Computed values

Compound & Space group & System & Functional & Remark & Result & expt. \\
\hline
D019 Ni$_3$Sn & - & - & SevenNet-l3i5 (machine-learned potential) & without LO-TO splitting & highest Γ-point phonon frequency 259 cm⁻¹ & - \\
CaMgLa$_2$ & #225 & - & DFT-r2SCAN & - & unit-cell edge length a 8.246 Å; D$_{calc}$ 4.054 g/cc; average nearest-neighbour interatomic distance 3.571 Å & - \\
Ag$_2$SnS$_2$Se & #36 & - & DFT-r2SCAN & - & electron effective mass 0.09 m_e & - \\
AgCuAl$_6$ & #123 & - & DFT-PBEsol & without LO-TO splitting & highest Γ-point phonon frequency 318 cm⁻¹ & - \\
Co6In2CN & Fm-3m & - & r2SCAN+rVV10 & - & net magnetization 0.7 μ_B/atom & - \\
indium arsenate (InAsO$_4$) & #20 & - & DFT-r2SCAN & - & total (electronic + ionic) dielectric constant 7 & - \\
Rb2AlF6 & P-3m1 & - & DFT-PBEsol & without LO-TO splitting & highest Γ-point phonon frequency 554 cm⁻¹ & - \\
CdPb$_5$Se$_3$Te$_3$ & #156 & - & DFT-r2SCAN & - & formation energy from the elements -0.5 eV/atom & - \\
TaNbAsP$_3$ & #1 & - & DFT-PBEsol & - & volume 16 Å^3/atom & - \\
Mg2Cd2TeS3 & Cm & - & r2SCAN+D3(BJ) & - & average electronic part of the relative permittivity 5.017; long-wavelength index of refraction (isotropic average) 2.240 & - \\
ZrCoNiSi$_2$ & #119 & +2% [001] uniaxial strain & DFT-HSE06 & - & net magnetization 0.3 μ_B/atom & - \\
YNiCu & #187 & - & BEEF-vdW & - & B$_0$ 88 GPa & - \\
ZnLaPt$_2$Al$_2$ & #164 & - & DFT-HSE06 & - & formation energy from the elements -1.0 eV/atom & - \\
In3Ga3Sb2P4 & Cm & -1.6% biaxial strain in the (001) plane & DFT-r2SCAN & without LO-TO splitting & highest Γ-point phonon frequency 351 cm⁻¹ & - \\
KClF$_2$ & #12 & - & DFT-PBEsol & - & volume 22 Å^3/atom & - \\
GaAlN$_2$ & #166 & pressure: 4 GPa & DFT-PBEsol & - & volume 9 Å^3/atom & - \\
InN & F-43m & +1% uniaxial strain along [110] & SOGGA11 & - & computed energy gap 0.0 eV & unstrained InN (zincblende, F-43m): band gap = 0.61 eV (direct) \\
PbZn4SSe4 & R3m & on the lattice of CdZn4SSe4 & DFT-PBEsol & - & lowest optical-branch frequency at the BZ center (negative for an imaginary mode) -29.72 cm⁻¹ & - \\
GaAl$_4$P$_2$As$_3$ & #119 & +1.5% [110] uniaxial strain & GFN1-xTB (tight binding) & - & volume 22 Å^3/atom & - \\
monoclinic arsenic triselenide & - & -3% axial strain along [001] at fixed cross-section & DSH & - & computed energy gap 1.9 eV & As2Se3 (P21/c): band gap = 1.99 eV (an indirect gap, at 10 K, by electroabsorption, on a single crystal) \\
Mn$_2$CoGa & #99 & - & MACE-MPA-0 (machine-learned potential) & - & B$_0$ 106 GPa & - \\
CsHO & #36 & +3% isotropic strain within the (001) plane & GW (G0W0@PBE) & - & computed energy gap 5.8 eV & - \\
Ba2IrZnN & P4/mmm & +2% uniaxial strain along [110] & DFT-HSE06 & - & average DOS within approximately ±0.2 eV of the Fermi level 0.427 states/eV per atom; E(ε) − E(0) 1.057 meV/atom; stress along the uniaxial loading direction (positive for tension) 0.739 GPa & - \\
Na$_2$HfTeO$_6$ & #148 & - & DFT-r2SCAN & - & lowest optical-branch frequency at the BZ center (negative for an imaginary mode) 81.13 cm⁻¹ & - \\
NiAs-type titanium monoselenide & #194 & +2% equibiaxial strain in (11-20), other strain components zero & DFT-HSE06 & - & computed energy gap 0.0 eV & - \\
InAlSe$_2$Te & #8 & -0.8% isotropic strain within the (001) plane & r2SCAN+rVV10 & - & volume 26 Å^3/atom & - \\
YAg2Zn2 & I4/mmm & -2.4% biaxial strain in the (110) plane & DFT-r2SCAN & - & volume 19 Å^3/atom & - \\
Li$_4$H$_2$O$_2$BrCl & #6 & - & EV93 & - & electron effective mass 0.54 m_e & - \\
Ba$_4$Zn$_2$Sb$_3$P & #8 & in the Ba$_4$Zn$_2$As$_3$P lattice & PBEsol0 & - & computed energy gap 1.3 eV & - \\
wolframite indium tantalate & #13 & -0.5% [010] uniaxial strain & DFT-PBEsol & - & E(ε) − E(0) 0.149 meV/atom; stress along the uniaxial loading direction (positive for tension) -0.789 GPa & - \\
Ge$_3$S$_4$Te$_2$ & #156 & - & DFT-HSE06 & - & computed energy gap 0.0 eV & - \\
ZrSn$_2$S$_3$Se$_3$ & #156 & -0.75% [11-20] uniaxial strain & PET-MAD-S 1.6+D3(BJ) (machine-learned potential) & - & lowest optical-branch frequency at the BZ center (negative for an imaginary mode) 20.36 cm⁻¹ & - \\